Calculated properties

monoclinic Pb2Sn2SeS2Te (Cm, monoclinic) | HSE | computed band gap 0.6 eV
rhombohedral MgZrO3 (magnesium zirconate) (R-3c, rhombohedral) | GW (G0W0 from HSE06) | computed band gap 6.3 eV
monoclinic ZrSnO4 (C2/c, monoclinic) | HSE | computed band gap 5.1 eV
tetragonal ZnSc2ZrN4 (I-4, tetragonal) | HSE | computed band gap 3.7 eV
hexagonal LiBaP (P-6m2, hexagonal) | WC | computed band gap 0.6 eV
tetragonal MnZnO2 (P-4m2, tetragonal) | GGA-PBEsol | computed band gap 0.0 eV
triclinic Rb2InBiIBr5 (P1, triclinic), keeping the K2InBiIBr5 lattice | HSE | computed band gap 1.3 eV
ilmenite-type magnesium metagermanate, biaxial ε_∥ = +3%, (10-10) plane | HSE | computed band gap 5.5 eV; vs observed: unstrained MgGeO3 (Pbca): optical gap = 5.68 eV (polycrystal, 295 K, diffuse reflectance)
orthorhombic Cd2Hg2SSeTe2 (Cmm2, orthorhombic) | r²SCAN (remark: doubtful: the gap is so narrow that the bands may be crossed or inverted) | computed band gap 0.1 eV
Li2CdZnAs2 (R3m), on the lattice of Li2CdZnP2 | M06-SX | computed band gap 1.5 eV
CaPbWO6 (P312), on the lattice of SrPbWO6 | HLE17 | computed band gap 1.7 eV
cubic KPbIrH6 (F-43m, cubic) | HSE | computed band gap 3.1 eV
orthorhombic InGa2Al2As5 (Imm2, orthorhombic) | r²SCAN | computed band gap 1.2 eV
orthorhombic Sn3Si6C (Imm2, orthorhombic) | DFT-LDA | computed band gap 0.0 eV
TaWV2C4 (P2/m) | HSE | computed band gap 0.0 eV
rhombohedral ordered CdS0.8Te0.2 (R3m, rhombohedral) | HSE | computed band gap 0.7 eV; vs observed: CdS0.8Te0.2 (alloy): optical gap = 2.0 eV (film, direct allowed transition, Tauc plot)
palmierite-type strontium orthovanadate, biaxially strained by -3.6% in the (0001) plane, cell otherwise fixed | DFT-LDA | computed band gap 3.7 eV; vs observed: unstrained Sr3V2O8 (rhombohedral, R-3m): optical gap = 3.85 eV (fundamental absorption boundary, optical absorption)
tetragonal SrAgO2 (P4/mmm, tetragonal), under uniaxial strain of -0.8% in the [001] direction | DFT-LDA | computed band gap 0.0 eV
tetragonal TiMnPt2 (I4/mmm, tetragonal) | PBEsol+DMFT | computed band gap 0.0 eV
hexagonal Zr3PdAl3Ge2 (P-62m, hexagonal) | HSE | computed band gap 0.0 eV
RbLiZnSe2 (I-4m2) | B3PW91 | computed band gap 3.3 eV
tetragonal CdZn2STe2 (I-4m2, tetragonal), under uniaxial strain of -3% in the [001] direction | HSE | computed band gap 1.8 eV
orthorhombic ordered AlP0.5Sb0.5 (Pmc2_1, orthorhombic), biaxial ε_∥ = +0.5%, (001) plane | PBE0 | computed band gap 2.1 eV
rhombohedral Sc2Co3Ga (R-3m, rhombohedral), under uniaxial strain of -0.5% in the [1-100] direction | TASK | computed band gap 0.0 eV